Calculated properties

| crystal | space group | system | theory | result | experiment |
|---|---|---|---|---|---|
| CoCuAl3 | P3m1 | spin-orbit: if heavy | phonons alone in r²SCAN, at 300 K | intrinsic (phonon-limited) resistivity ρ at 300 K 6.64 uOhm cm; electron MFP at 300 K (r²SCAN, incl. SOC correction if any) 25.4 nm | - |
| L21 Mn$_{2}$TiSi | - | - | r2SCAN | crystal density 6.49 g/cm³; decomposition energy (negative if stable) 90 meV per atom; E$_{coh}$ 4.36 eV per atom; Fermi-level density of states 0.64 per eV per atom | - |
| tetragonal Fe$_{8}$Co$_{3}$Cu(100) surface | #123 | - | r2SCAN | surface energy 2.46 J m⁻² | - |
| Zn2Ge3O8 | P4332 | - | r²SCAN, at 300 K with vibrations | phonon-corrected volume V at 300 K from the r2SCAN meta-GGA 10.77 Å³ per atom | volume = 10.65 Å³/atom (diffraction) |
| tetragonal Sr$_{4}$TiNb$_{3}$O$_{12}$ | #123 | - | r2SCAN | reflectance difference between polarizations at 633 nm 7 points; ⟨ε$_{2}$^inter⟩ (λ = 800–2500 nm) 0.8; volume-normalized absorption cross-section of a small spherical particle in water, averaged over λ = 700–1350 nm 50.4 μm² per μm³; volume-normalized absorption cross-section of a small spherical particle in water, averaged over λ = 400–700 nm 3.3 μm² per μm³ | - |
| trigonal Ni$_{2}$V$_{2}$TeSeBr$_{4}$ | #156 | - | r2SCAN | largest local moment 2.55 Bohr magnetons; magnetization 0.00 T; modulus of the electron spin polarization P(E$_{F}$) 0.00 %; min(E$_{non}$-FM) − E$_{FM}$ -26 meV per magnetic atom | - |
| monoclinic NbAl$_{5}$ | #12 | - | r2SCAN | heat of formation -0.15 eV per atom | - |
| RuBe3AlB | R3m | - | r²SCAN+rVV10 | crystal density 5.18 g/cm³; decomposition energy (negative if stable) -30 meV per atom; E$_{coh}$ 5.16 eV per atom | - |
| ZnBe5O6 | P31m | - | r2SCAN | magnetic moment per atom 0.00 μB per atom | - |
| cubic Ba$_{3}$PCl$_{3}$ | #221 | - | r²SCAN+rVV10, harmonic | lowest cell-doubling phonon frequency (r2SCAN, negative if imaginary) 30 cm^-1; max. phonon frequency at q = 0 (r2SCAN, without NAC) 175 cm^-1; lowest Γ-point optical phonon frequency (r2SCAN, negative if imaginary) 43 cm^-1; mean vibrational frequency from the r²SCAN functional 115 cm^-1; E$_{ZPE}$ (r2SCAN) 21.3 meV per atom; ω$_{upper}$/ω$_{lower}$ of the lowest phonon gap (r2SCAN, 1 if none) 1 | - |
| orthorhombic CaHgO$_{2}$ | #63 | - | r²SCAN0 | heat of formation -1.83 eV per atom | - |
| monoclinic CuGe$_{2}$P$_{3}$ | #9 | - | HSE06 | calculated minimum direct band gap 1.09 eV | CuGe2P3 (E1, F-43m): optical gap = 0.9 eV (powder, 300 K, diffuse reflection) |